Calculated properties

crystal, symmetry, functional, remark, result, observed
Cs2LiVO4, I-4, DFT-r2SCAN, -, energy of formation -2.41 eV/atom, -
WMoO5Cl2, P-1, r2SCAN+rVV10, -, bulk modulus 37 GPa, -
La2CI2, P-3m1, r2SCAN+rVV10, -, volume 31.6 Å³/atom, -
ordered Na0.5Li0.5F, R-3m, DFT-r2SCAN, -, net moment 0.00 μB/atom, -
CaAuSi, P-6m2, DFT-r2SCAN, -, net moment 0.00 μB/atom, -
calcium dioxide (CaO2), Cmce, DFT-r2SCAN, -, net moment 0.00 μB/atom, -
SmAu2In, Fm-3m, DFT-r2SCAN, -, volume 21.7 Å³/atom, volume 21.19 Å³/atom (diffraction)
Mn7Ni16Si6, Fm-3m, r2SCAN+rVV10, the magnetic order is undecided, largest atomic moment 3.87 μB; magnetisation 1.07 T; size of the spin polarisation at Fermi level 5 %, -